Calculated properties

| compound | symmetry | case | functional | remark | result | measured |
|---|---|---|---|---|---|---|
| tetragonal SrAl2NbO6 | P4/mmm, #123 | - | DFT (LDA) | doubtful: it includes the strain energy of another functional's geometry | energy of formation -3.04 eV per atom | - |
| hexagonal ordered Ge0.25Si0.75 | P-6m2, #187 | -0.75% biaxial strain in the (11-20) plane | GFN1-xTB (tight binding) | without LO-TO splitting | top optical phonon 450 cm⁻¹ | Ge0.25Si0.75 (diamond-type random alloy, Fd-3m): highest zone-centre phonon = 502 cm⁻¹ (film, 300 K, Raman scattering) |
| rhombohedral Li2Sn2C3 | R3m, #160 | at 2 GPa | DFT-PBEsol | - | change in volume -2.054 % | - |
| tetragonal KYZr2O6 | P4/mmm, #123 | - | DFT-PBEsol | - | volume 13.5 Å³ per atom | - |